Computed values

With DFT (LDA), we obtain for Ge3 Ni1 Pt2 Ti3 in P3m1 (remark: doubtful: it includes the strain energy of another functional's geometry) a formation energy per atom of -0.8 eV/atom. With r2SCAN+D3(BJ), we obtain for Mg1 Pt1 Sn1 in P-62m a formation energy per atom of -0.7 eV/atom. Calculations on the (10-10) surface of Pd7Cu4Ga in P-3m1 (3.7 Å film) with HISS yield a calculated bandgap of 0.0 eV. Calculations on a (100)-oriented surface of As2 Pd8 Sn1 in P-1 (slab thickness = 8.9 Å) with DFT (r2SCAN) yield a N(E) within ~0.2 eV of E<sub>F</sub> of 0.410 states/eV per atom. With DFT (LDA), we obtain for Hf substituting for Sn (6-fold site) in Sn3O4 in P21/c (1 in 12) a calculated largest gap near E<sub>F</sub> of 1.803 eV and a calculated E<sub>LUMO</sub> − E<sub>HOMO</sub> of 1.803 eV. Experiment gives Sn3O4 (P21/c) a band gap of 2.46 eV (powder, nanostructure, UV-vis diffuse reflectance). Calculations on a film, in (110) orientation, of Au1 Mg1 Y2 (~8 Å thick, outermost Au replaced by Pd) with hybrid DFT (HSE06) (remark: doubtful) yield a N(E) within ~0.2 eV of E<sub>F</sub> of 0.788 states/eV per atom. Calculations on the (110) surface of Cu8Ge in I4/mmm (10.7 Å film) with hybrid DFT (HSE06) (remark: doubtful: it includes the strain energy of another functional's geometry) yield a γ<sub>surf</sub> of 1.5 J/m^2. With r2SCAN+rVV10, we obtain for the point defect Zn<sub>Sc</sub> in wolframite-type scandium tantalate in P2/c (substituted fraction x = 1/4) a cell spin magnetic moment of 1 μB and a maximum site-projected spin moment of 0.131 μB. Calculations on the point defect Pb<sub>Sb</sub> (site 2 of 2) in Ba3 O1 Sb2 in Pbam (substituted fraction x = 1/16) with DFT-PBEsol yield a calculated E<sub>LUMO</sub> − E<sub>HOMO</sub> of 0.000 eV. Calculations on Se4 Ti3 in C2/m with EV93 yield a calculated bandgap of 0.0 eV. Measurements on it find a band gap of 0 eV (metallic, no gap). With r2SCANh, we obtain for Ta substituting for V in VP2O7 in C2/c (1 in 4) (remark: doubtful) a calculated largest gap near E<sub>F</sub> of 1.731 eV. With DFT (r2SCAN), we obtain for a neutral La-on-Ga antisite (site 2 of 3) in La2Ir3AgGa4 in P-4m2 (30-atom cell, from the pure elements) a formation energy E<sub>f</sub> of 0.7 eV.